crystal, space group, system, theory, remark, result, measured
neptunium sesquicarbide, I-43d, -, r2SCAN, -, shear modulus 85 GPa; elastic modulus 205 GPa, -
ordered Sc0.25Al0.75N, Amm2, -, r2SCAN, -, static ε_r 9.4, "Sc0.25Al0.75N (wurtzite, P63mc): static permittivity 12.5 (film, along c, impedance spectroscopy)"
Zn2InSbO6, R3, -, r2SCAN, -, shear modulus 74 GPa; elastic modulus 195 GPa, -
CaZn2O3, Cmc21, -, "r2SCAN, quasi-harmonic to first order", -, "average linear CTE at 300 K (r2SCAN) 4.9 ppm/°C; mean linear CTE (300–1000 K, r2SCAN) 6.4 ppm/°C; r2SCAN-calculated mean Grüneisen constant at 300 K 0.66; α_V B_T (300 K, r²SCAN) 1.68 MPa/K; coefficient of thermal expansion α_a in the a direction at 300 K calculated with r2SCAN 1.3 ppm/°C; coefficient of thermal expansion α_b in the b direction at 300 K calculated with r2SCAN -2.1 ppm/°C", -
Ta5W4, I4/mmm, -, r2SCAN+rVV10, -, formation energy per atom -0.09 eV per atom, -
gold diantimonide, Pa-3, (100) facet, r2SCAN, -, E_surf 0.38 J/m2, -
ordered Cs0.5Na0.5O, P6_3/mmc, -, r2SCANh, -, net magnetic moment μ 0.00 Bohr magnetons per atom, -
Ca3Ni6RuB2, R-3m, -, r2SCAN, -, net magnetic moment μ 0.00 Bohr magnetons per atom, -
RbNaTe, P4/nmm, -, "AMSET without the carriers' screening of phonons (r2SCAN's bands fitted to HSE06's, with spin-orbit coupling)", -, "hole mobility at 600 K (AMSET) 2 cm²/(V s); AMSET-calculated p-type power factor maximized over carrier concentration at 600 K 1.2 μW/(cm K²); p-type Seebeck coefficient S (10¹⁹ cm⁻³, 600 K, AMSET) 412 μV K⁻¹; dimensionless figure of merit at 600 K, optimized over hole concentration, for an assumed phonon thermal conductivity 0.07; μ_h (AMSET, 600 K, second-best axis) 2 cm²/(V s); intrinsic hole–polar-phonon scattering rate at 600 K 702.2 per ps", -
rocksalt magnesium sulfide, Fm-3m, -, r2SCAN+rVV10, -, shear modulus 59 GPa; elastic modulus 143 GPa, -
In4SbSe3, I4/mmm, -, r2SCAN+rVV10, -, density 6.69 g/cm3; formation energy ΔE_cp relative to the most competing phases 63 meV per atom; cohesive energy of the solid 3.16 eV per atom; DOS at the Fermi level 0.34 per eV per atom, -
Ba6RhPt2, Pnnm, -, r2SCAN, -, shear modulus 9 GPa; elastic modulus 24 GPa, -
Ca2PF, Pnma, -, HSE06, -, theoretical band gap E_g 1.68 eV, -
Zr3BiTe, P4/nmm, -, r2SCAN+rVV10, -, maximum on-site magnetic moment 0.53 μ_B; volume magnetization μ_0M 0.00 T; absolute DOS spin polarization at E_F 0.00 %; energy change from FM to the most stable non-FM ordering -14 meV per magnetic atom, -
Pt3S2, P1, no spin, r2SCAN, -, volume per atom 17.1 Å³/atom, -
Zn3Mo2O9, P2_1/m, -, DD-r2SCANH with spin-orbit coupling, -, "bandgap difference (lowest direct − fundamental, DD-r2SCANH) 0.07 eV", -
WCo2B4, Immm, -, isotropic Eliashberg theory in r2SCAN, -, r2SCAN superconducting transition temperature from isotropic Eliashberg theory 0.0 K, -
MnAs2S4, C2/m, -, r2SCAN+rVV10, -, formation energy per atom -0.41 eV per atom, -
MgGa2SiN4, Pmn2_1, temperature: 300, "Boltzmann equation in PET-MAD, on a structure that the potential relaxed and DFT didn't", -, "ratio of coherences' conductivity κ_C to total lattice thermal conductivity at 300 K (Boltzmann equation, machine-learned force field) 0.23 %; MLIP-BTE ratio of four-phonon to total scattering for heat-conducting modes at T = 300 K 1.9 %; MLIP-BTE mean free path Λ_50 at 50% thermal conductivity accumulation at 300 K 350.0 nm; κ_L along a at 300 K (MLIP, BTE) 77.90 W/m-K; lattice thermal conductivity along the b axis at 300 K from the Boltzmann transport equation with a machine-learning potential 69.99 W/m-K; lattice thermal conductivity along [001] at 300 K obtained by solving the BTE with MLIP force constants 66.29 W/m-K", -
Lu6CoBi2, P-62m, -, PBEsol, -, density 11.38 g/cm3; formation energy ΔE_cp relative to the most competing phases 6 meV per atom; DOS at the Fermi level 1.09 per eV per atom, -
tin selenohypodiphosphate, P2_1/c, -, phonons at Γ and the response to a field (r2SCAN+rVV10), -, static permittivity entered in the AMSET transport calculation 41.3; effective polar optical phonon energy 14 meV, -
Y6WO12, R-3, "temperature: 300, mass of: Y, mass: 140.1", "Boltzmann equation in PET-MAD, on a structure that the potential relaxed and DFT didn't, with Y's mass set to 140.1", -, "wave-like tunneling fraction of κ_L at 300 K from the Boltzmann transport equation with a machine learning potential and one element's atomic mass altered 14.07 %; four-phonon scattering fraction for heat-carrying phonons at 300 K (BTE, MLIP, one element's mass changed) 6.3 %; κ-weighted median phonon MFP at 300 K with mass substitution on one element (Boltzmann transport, ML force field) 25.8 nm; κ_lat(300 K) along the a axis from the BTE with MLIP force constants and mass substitution on one element 3.44 W/m-K; κ_L along b at 300 K (BTE, MLIP, one element's mass modified) 3.44 W/m-K; κ_lat,c (300 K, BTE, ML potential, mass substitution on one element) 4.80 W/m-K", -
LaIrSi3, I4mm, -, r2SCAN, -, density 7.60 g/cm3; formation energy ΔE_cp relative to the most competing phases -60 meV per atom; cohesive energy of the solid 5.91 eV per atom; DOS at the Fermi level 0.31 per eV per atom, -
MnFeAl, P6_3/mmc, -, r2SCAN+rVV10, -, formation energy per atom -0.16 eV per atom, -
Sm3MnAlS7, P6_3, -, Boltzmann equation in r2SCAN, without scattering by spins, "ratio of the largest to the smallest principal lattice thermal conductivity at 300 K calculated with r2SCAN 1.49; minimum over directions of the r2SCAN lattice thermal conductivity (LTC) at 300 K 1.60 W/m-K; κ_l,avg (300 K, phonon BTE, r2SCAN) 1.86 W/m-K", -
CsGaO2, Fd-3m, -, HSE06, -, formation energy per atom -1.80 eV per atom, -
LaNbSi, P4/nmm, -, vdW-DF-cx, -, net magnetic moment μ 0.00 Bohr magnetons per atom, -
BiCu3Mg2O6, R-3c, -, HSE06 with spin-orbit coupling, -, "m*_DOS,e (n side) 1.17 m_0; theoretical E_g^dir − E_g 0.00 eV", -
strontium bismuth tantalate, I4/mmm, -, "a calculation of effective masses (r2SCAN on HSE06's structure, without spin-orbit coupling)", -, electron density-of-states effective mass 0.71 m_0; density of states effective mass of holes m_dh 5.55 m_0; average effective mass of holes 4.01 m_0; minimum energy separation to the next conduction band for states near the CBM 0.06 eV; smallest principal value of the conduction-band effective mass tensor 0.38 m_0; maximum directional electron effective mass 3.93 m_0, -
titanium tritelluride, P2_1/m, (10-2) facet, r2SCAN+rVV10, -, E_surf 0.26 J/m2, -
La2AlVO6, P21/c, -, r2SCAN+U, -, formation energy per atom -3.48 eV per atom, -
Mn8Sn5, Pnma, -, r2SCAN, -, shear modulus 44 GPa; elastic modulus 107 GPa, -